Computed values

crystal, space group, functional, ΔEf [eV/atom], measured
Mg2Pt, P-62m, r2SCAN, -0.7, "Mg2Pt (I4/mcm): formation enthalpy = -195.6 kJ/mol (powder, 298 K, solution calorimetry in tin)"
LaFeSi, P4/nmm, PBE, -0.6, -
Cr2O7V2, P-1, r2SCAN+U, -2.4, -
Hf2PS2, P63/mmc, r2SCAN+rVV10, -1.6, -